Compound  Symmetry  Method  Remark  Result  experiment
K2AgZnF6  I4/m  r2SCAN+rVV10  -  maximum local magnetic moment 0.54 μB; magnetic polarization J 0.00 T; FM stabilisation energy against the most favourable competing order -5 meV per magnetic atom  -
Ni  Fm-3m  DFT (r2SCAN)  -  maximum local magnetic moment 0.81 μB; magnetic polarization J 0.82 T; magnitude of the spin polarisation P at the Fermi energy 76 %; FM stabilisation energy against the most favourable competing order 92.3 meV per magnetic atom  ordered moment 0.6 μB (fcc, for Ni, 0 K, neutron diffraction), saturation magnetisation 0.609 T (300 K)
Rb₂KAgF₆  P2₁/c  DFT (r2SCAN)  -  maximum local magnetic moment 0.96 μB; magnetic polarization J 0.00 T; FM stabilisation energy against the most favourable competing order -1 meV per magnetic atom  -
Co₃Ni  P6₃/mmc  DFT (PBE)  -  maximum local magnetic moment 1.73 μB; magnetic polarization J 1.50 T; magnitude of the spin polarisation P at the Fermi energy 53 %; FM stabilisation energy against the most favourable competing order 97 meV per magnetic atom  -
CsFeO₂  R3̄c  r2SCAN+U  -  maximum local magnetic moment 3.66 μB; magnetic polarization J 0.00 T; FM stabilisation energy against the most favourable competing order -349 meV per magnetic atom  CsFeO2 (Pbca): ordered moment 3.9 μB (for Fe, neutron powder diffraction)
MnTiO₄  I4₁/a  r2SCAN+U  the magnetic order is undecided  maximum local magnetic moment 2.58 μB; magnetic polarization J 0.00 T; FM stabilisation energy against the most favourable competing order -2 meV per magnetic atom  -
KMnO₂  P2₁/m  r2SCAN+U+rVV10  -  maximum local magnetic moment 3.32 μB; magnetic polarization J 0.00 T; FM stabilisation energy against the most favourable competing order -46.6 meV per magnetic atom  -
Mn₂V₄O₁₃  C2/m  r2SCAN+U  -  maximum local magnetic moment 3.26 μB; magnetic polarization J 0.00 T; FM stabilisation energy against the most favourable competing order -4 meV per magnetic atom  -